MgNb15C8 (Cm), no spin | r2SCAN meta-GGA | E_f -0.50 eV atom⁻¹
cubic O₆Sc₃Y (Ia3̄), face: (2 1 1) | a learned potential, on slabs that it relaxed and DFT didn't | area-weighted surface energy of the Wulff shape (MLIP-relaxed slabs, no DFT relaxation) 1.23 J m-2 | area fraction of the dominant facet family in the Wulff shape (MLIP-relaxed slabs, no DFT relaxation) 100 % | flatness of the Wulff polyhedron based on surface slabs relaxed only with a machine-learned force field 1 | equilibrium morphology elongation (slabs optimised with an ML potential, not with DFT) 1 | ECS sphericity from MLFF-relaxed slabs without DFT relaxation 0.846 | Wulff area fraction of {211} from slabs relaxed with a machine-learned potential and not with DFT 0.00 %
MgTe (Fm-3m), (100) surface | r2SCAN+rVV10 | ionization energy 5.17 eV
tetragonal Au₄Cr (I4/m), (231) surface | r2SCAN meta-GGA | specific surface energy 1.13 J m-2
hexagonal gadolinium chloride | r2SCAN meta-GGA | elastic shear modulus 20 GPa | Young's modulus (Y) 51 GPa
tetragonal NaO₂Sm (I4₁/amd) | r2SCAN meta-GGA | ρ 5.82 g/cm^3 | signed distance to the hull of all other phases (positive above) -108 meV atom⁻¹
monoclinic Cu₂SSiTe₃Zn (Cm), Sb_Si center | r2SCAN, against HSE06's band edges | donor CTL below the CB minimum 0.73 eV | acceptor ionization energy 0.68 eV | distance of the deepest charge transition level from the closer band edge 0.43 eV | defect luminescence band maximum 0.43 eV | classical capture barrier 0.18 eV
beta-silicon triboride, Pᵢ center | the study of a defect (r2SCAN, against HSE06's band edges) | E_form (mid-gap Fermi level, growth conditions favoring the defect) 4.77 eV | formation energy of the interstitial with the Fermi level at midgap, referenced to the pure element 2.84 eV
hexagonal GaHfNi (P6̄2m) | r2SCAN meta-GGA | bulk modulus K 163 GPa
hexagonal BFe₄Lu (P6/mmm), (112̄1) surface | r2SCAN meta-GGA | specific surface energy 2.45 J m-2
B32 sodium thallide, (111) surface | r2SCAN meta-GGA | WF 2.50 eV
monoclinic Lu₂O₄ (C2/m) | r2SCAN meta-GGA | crystal elongation from the Wulff construction 1.124 | Wulff shape flatness 1.04 | percentage of total facet area from the dominant form in the equilibrium morphology 59 % | area-weighted mean surface energy from the Wulff construction 1.11 J m-2 | energy of formation of a 5 nm nanocrystal -3.077 eV atom⁻¹ | sphericity of the Wulff shape 0.84
monoclinic C₄Nb₅Ta (C2/m), isolated B solute atom | r2SCAN meta-GGA | E_sol(B_C) -0.85 eV | solution energy of B on the C site at saturation 0.56 eV | ΔV per B-for-C substitution 2.1 Å^3
monoclinic NaP₂S₆Sb (P2₁) | HSE06 hybrid DFT | calculated E_gap 2.97 eV
tetragonal Nb₃Si₂ (P4/mbm), (221) surface | r2SCAN meta-GGA | WF 4.29 eV
monoclinic Ba₈La₁₅O₃₂Ti (C2/m) | HSE06 hybrid DFT (remark: the magnetic order is undecided) | magnetic moment 0.02 μB per atom
orthorhombic BiInTe (Pnma), wavelength: 589 | HSE06 with independent particles | α_HSE06(589 nm) 25.04 per μm | ε_∞ (HSE06-IPA) 13.73
monoclinic GeO₈P₂Sr (C2/m) | r2SCAN meta-GGA | E_f -2.55 eV atom⁻¹
Cs2MgBr4 (Pnma) | a fit to the RPA's screening (on r2SCAN's bands) | range-separation parameter μ 1.17 Å⁻¹
CdCrO4 (Cmcm) | r2SCAN meta-GGA | average volume per atom 14.3 Å3/atom; vs experimental value: volume 14.29 Å³/atom (diffraction)
monoclinic Hf₃O₈Sn (P2) | r2SCAN meta-GGA | Wulff shape flatness 1.1 | percentage of total facet area from the dominant form in the equilibrium morphology 30 % | sphericity of the Wulff shape 0.934
trigonal BaO₆TeV (P3̄1c) | r2SCAN+U | ρ 5.09 g/cm^3 | signed distance to the hull of all other phases (positive above) 27 meV atom⁻¹
cubic BRh₃Sn (Pm3̄m), (110) surface | r2SCAN meta-GGA | specific surface energy 1.56 J m-2
tetragonal AlFe₆Rh (P4/mmm) | r2SCAN meta-GGA | ρ 7.77 g/cm^3 | signed distance to the hull of all other phases (positive above) 157 meV atom⁻¹ | cohesive energy 4.76 eV atom⁻¹ | DOS at the Fermi level 0.44 per eV per atom